{"compound": "Sc6N5", "space_group": "C2/m", "system": "(110) surface, 4.5 Å film", "method": "HSE06", "workfunction [eV]": 3.1}
{"compound": "CuAu-type copper indium disulfide", "system": "substitutional Ru impurity at the In site, 1 out of 8", "method": "r2SCAN", "total spin magnetic moment of the cell [μB]": 1, "largest single-site spin moment (m_max) [μB]": 0.648}
{"compound": "strontium tellurate (SrTeO₄)", "space_group": "P2/c", "system": "(001) surface, 10.6-Å-thick slab", "method": "PBEsol", "calculated energy gap [eV]": 2.0}
{"compound": "AlB2-type tantalum diboride", "space_group": "P6/mmm", "system": "substitutional Sb impurity at the Ta site, 12.5% Sb substitution", "method": "r2SCAN", "near-Fermi-level density of states (DOS, window half-width ≈ 0.4 eV) [states/eV per atom]": 0.316}
{"compound": "Mn₅Nb₆Ru", "space_group": "Immm", "method": "r2SCAN", "a [Å]": 4.344, "lattice constant b [Å]": 6.146, "c-axis length [Å]": 13.02}
{"compound": "MnFeSi", "space_group": "P-62m", "method": "HSE06", "near-Fermi-level density of states (DOS, window half-width ≈ 0.2 eV) [states/eV per atom]": 0.232, "spin polarization near the Fermi level [%]": -58.11, "largest single-site spin moment (m_max) [μB]": 3.458}
{"compound": "Cr₂Mn₃Ti₃", "space_group": "R3̄m", "method": "optB88-vdW", "calculated energy gap [eV]": 0.0}
{"compound": "Zr4CuGa", "space_group": "I422", "system": "neutral Ga-on-Zr antisite, 24-atom cell", "method": "r2SCAN", "near-Fermi-level density of states (DOS, window half-width ≈ 0.4 eV) [states/eV per atom]": 0.903}
{"compound": "ordered InAs₀.₅Sb₀.₅", "space_group": "I4̄2d", "system": "substitutional P impurity at the As site, 1 out of 8", "observed": "InAs0.5Sb0.5 (alloy, zinc blende, F-43m): band gap = 0.11 eV (film, 5 K, magneto-infrared transmission)", "method": "HSE06", "calculated widest band gap in the vicinity of the Fermi level [eV]": 0.283, "calculated energy of the lowest unoccupied state relative to the highest occupied state [eV]": 0.283}
{"compound": "AuNb₂Ta₃", "space_group": "P4/mmm", "system": "neutral interstitial He atom, 24-atom host supercell, chemical potentials taken from the elemental phases", "method": "PBEsol", "defect formation enthalpy ΔH_f [eV]": 3.2}
{"compound": "fluorite-type MgF2", "space_group": "Fm-3m", "observed": "MgF2 (P42/mnm): Poisson's ratio = 0.27", "method": "PBEsol", "Hill-averaged Poisson ratio": 0.349}
{"compound": "RhCo5Pt2", "space_group": "I4/mmm", "system": "neutral Rh vacancy, 32-atom cell", "method": "r2SCAN", "near-Fermi-level density of states (DOS, window half-width ≈ 0.4 eV) [states/eV per atom]": 0.817, "spin polarization near the Fermi level [%]": -65.87, "total spin magnetic moment of the cell [μB]": 47.22, "largest single-site spin moment (m_max) [μB]": 2.195}
{"compound": "HfMnSb₂", "space_group": "P3̄m1", "method": "PBEsol", "lowest Γ-point phonon frequency excluding acoustic modes (imaginary reported as negative) [cm-1]": 137.2}
{"compound": "U2Cu4As5", "space_group": "I4/mmm", "system": "(101) surface, 3.9 Å film", "method": "PBEsol+SOC", "remark": "doubtful", "E_surf [J m-2]": 1.2}
{"compound": "Cd2Mg5ZnTe8", "space_group": "Amm2", "method": "r2SCAN", "cell volume per atom [Å³/atom]": 33}
{"compound": "Ca₂PdPt₃Si₄", "space_group": "C222", "system": "neutral native Pt interstitial, supercell of 30 atoms", "method": "PBEsol", "near-Fermi-level density of states (DOS, window half-width ≈ 0.4 eV) [states/eV per atom]": 0.414}
{"compound": "La3NiInS7", "space_group": "P63", "system": "Sb substituting for S (site 1 of 3), 1 in 14", "method": "r2SCAN+rVV10", "remark": "not the ground state", "total spin magnetic moment of the cell [μB]": 5, "largest single-site spin moment (m_max) [μB]": 1.425}
{"compound": "B2 PdSc", "system": "substitutional Cd impurity at the Pd site, 1 out of 16", "method": "PBEsol", "substitution energy [eV]": 1.3}
{"compound": "AlNiTi₂", "space_group": "I4/mmm", "method": "r2SCAN", "near-Fermi-level density of states (DOS, window half-width ≈ 0.2 eV) [states/eV per atom]": 1.028}
{"compound": "AlIn₆Sb₇", "space_group": "I4̄m2", "system": "neutral Sb-site vacancy (site 4 of 4), 28-atom host supercell, chemical potentials taken from the elemental phases", "method": "PET-MAD-S 1.6 (machine-learned potential)", "defect formation enthalpy ΔH_f [eV]": 2.2}
{"compound": "BaCoO₅Ta", "space_group": "C2/c", "system": "neutral interstitial H atom, supercell of 32 atoms", "method": "HSE06", "maximum host-atom displacement Δr_max [Å]": 0.234}
{"compound": "NbO₄V", "space_group": "I4₁/a", "system": "(001) surface, 5.1-Å-thick slab", "method": "r2SCAN", "ionisation energy [eV]": 4.9}
{"compound": "B₃CoW₃", "space_group": "Cmcm", "system": "substitutional Mo impurity at the W site (15-fold site), 1 out of 18", "method": "PBEsol", "substitution energy [eV]": -0.2}
{"compound": "Ag₂Cl₆MnPb", "space_group": "R3̄", "method": "GAM", "calculated widest band gap in the vicinity of the Fermi level [eV]": 2.923, "calculated energy of the lowest unoccupied state relative to the highest occupied state [eV]": 2.923}